First-principles data

r2SCAN predicts that CsNiCl3 [P63/mmc] has a largest local spin magnetic moment μ_spin of 1.558 μ_B. In the lab, it shows an ordered moment of 1 μB (hexagonal, for Ni, 1.6 K).
r2SCAN predicts that Ni₄GeSi₃ [No. 38] (ε_biax = +0.75% in the (001) plane) has a maximum first-shell bond length around nickel of 2.994 angstrom and a lattice strain perpendicular to the (001) planes of -0.424 %.
r2SCAN gives Ga₄Al₂P₅As [No. 25] a CBM effective mass of 0.37 m_e.
MACE-MPA-0 (machine-learned potential) predicts that Co₈CN [No. 225] has a Hill-averaged shear modulus G_H of 106.0 GPa, a polycrystalline Young's modulus (Hill) of 270.4 GPa, an elastic stiffness constant C11 of 390.1 GPa, an elastic stiffness constant C12 of 105.3 GPa, an elastic stiffness constant C44 of 86.93 GPa and a ν (Hill average) of 0.275.
MACE-MPA-0 (machine-learned potential) gives PbNdZnTaO₆ [No. 216] (P = 10 GPa) a volume of 12.5 Å³ per atom.
PBEsol predicts that TiWAl [No. 42] (uniaxially strained by -0.8% along [010]) has an a-axis lattice constant of 4.615 angstrom, a cell parameter along the b axis of 13.85 angstrom, a c lattice constant of 8.775 angstrom, a mass per unit volume of 9.189 g/cm3, an avg. NN distance r_NN of 2.670 angstrom and a shortest Ti–neighbor distance in the first coordination shell of 2.675 angstrom.
AM05 predicts that ScN [No. 225] (P = 9 GPa) has a volume of 10.7 Å³ per atom. In the lab, ScN (Fm-3m) at ambient pressure shows a volume of 11.39 Å³/atom (diffraction).
PET-OMat-S (machine-learned potential) gives Os [No. 194] (ε_biax = +1.5% in the (0001) plane) (remark: without LO-TO splitting) a maximum zone-center phonon frequency (no LO-TO splitting) of 203 1/cm.
PBE+D3(BJ) gives HfZrS₂Se₂ [No. 8] (uniaxially strained by +2.25% along [001], zero transverse strain) a hole effective mass m_h* harmonically averaged over directions of 0.305 m_e, an energy relative to the unstrained structure of 4.332 meV per atom and a σ (uniaxial, tension positive) of 2.727 GPa.
PBE predicts that InScO₃ [No. 12] has a shortest Sc–neighbor distance in the first coordination shell of 2.006 angstrom and a maximum first-shell bond length around scandium of 2.289 angstrom.
PW91 predicts that Ba₂FeMoO₆ [No. 123] has a DOS within ~0.2 eV of E_F of 0.263 states/eV per atom, a spin polarization P close to the Fermi level of -39.99 % and a largest local spin magnetic moment μ_spin of 3.470 μ_B. When Ba2FeMoO6 (Fm-3m) is measured, the ordered moment is 4.1 μB (for Fe, give or take 0.1, at 10 K, by neutron diffraction, on a powder).
MACE-MPA-0 (machine-learned potential) gives Rb₂LaLuS₄ [No. 12] a heat of formation of -1.86 eV/atom.
PBE predicts that CuSn₄ [No. 68] (ε_biax = +3% in the (010) plane) has a volume of 25.2 Å³ per atom.
PET-OMAD-S (machine-learned potential) predicts that HgZn₂SeTe₂ [No. 156] has a frequency of the lowest Γ-point optical mode (negative values denote imaginary frequencies) of 25.27 1/cm.
PBE predicts that ScCu₂AlO₄ [No. 12] has a calculated energy gap of 2.05 eV.
PBEsol gives Ti₂NbTa₂C₅ [No. 160] (P = 4.5 GPa) a DOS within ~0.2 eV of E_F of 0.299 states/eV per atom.
PBEsol gives a nanosheet of Sn₃GeS₈ (+3% uniaxial strain along the shortest lattice vector, other dimensions fixed) an energy relative to the unstrained structure of 7.011 meV per atom and a uniaxial stress (tension positive) of 2.070 N/m.
MACE-MPA-0 (machine-learned potential) gives LiBaLaHf₃O₉ [No. 156] a heat of formation of -3.42 eV/atom.
MACE-MPA-0 (machine-learned potential) gives Si₄GeSn₃ [No. 3] (ε_biax = -2% in the (001) plane) a volume of 25.5 Å³ per atom.
PBEsol predicts that RuFeAl₂ [No. 123] has a volume of 12.4 Å³ per atom.
SCAN predicts that PbCdS₂ [No. 187] (remark: doubtful) has a DOS within ~0.2 eV of E_F of 0.207 states/eV per atom.
HSE06 predicts that a nanosheet of HfTiS₄ has a valence band maximum below the vacuum level of 6.63 eV.
MS2 predicts that BaAl₄ [No. 139] (P = 8 GPa) has a DOS within ~0.2 eV of E_F of 0.221 states/eV per atom.
MS2 predicts that SiGe₂N₄ [No. 11] has a CBM effective mass of 0.31 m_e.
PW91 predicts that Mg₂CdZnO₄ [No. 99] has a compression modulus of 137 GPa.
LDA predicts that SnZnS₂ [No. 6] (ε_biax = -4.5% in the (010) plane) has a calculated energy gap of 0.00 eV.
PBE gives GaIn₅N₆ [No. 156] a volume of 15.4 Å³ per atom.
HSE06@PBE gives MgZn₃S₄ [No. 25] (ε_biax = +1% in the (001) plane) a calculated minimum vertical band gap of 3.299 eV. When Zn0.75Mg0.25S (alloy, P63mc) is measured, the band gap is 3.95 eV (film, 300 K, optical transmission).
PBEsol gives Li2TiWO6 [P4/m] (remark: doubtful) a CBM effective mass of 0.48 m_e.
PBE predicts that SnSi2 [I4/mmm] (-2.25% biaxial strain in the (110) plane, other dimensions held) has a DOS within ~0.2 eV of E_F of 0.442 states/eV per atom and a ⟨v_F⟩ of 13.24 10⁵ m/s.
r2SCAN+rVV10 gives WMoTe₄ [No. 187] a frequency of the lowest Γ-point optical mode (negative values denote imaginary frequencies) of 22.74 1/cm.
MACE-MPA-0 (machine-learned potential) gives Hf₂CoPd₃Si₄ [No. 21] a Hill-averaged shear modulus G_H of 63.71 GPa, a polycrystalline Young's modulus (Hill) of 171.1 GPa, a ν (Hill average) of 0.343, a longitudinal wave velocity of the polycrystalline aggregate of 5.338 km/s, an isotropic aggregate V_S of 2.610 km/s and a Debye temperature (elastic) of 353.5 K.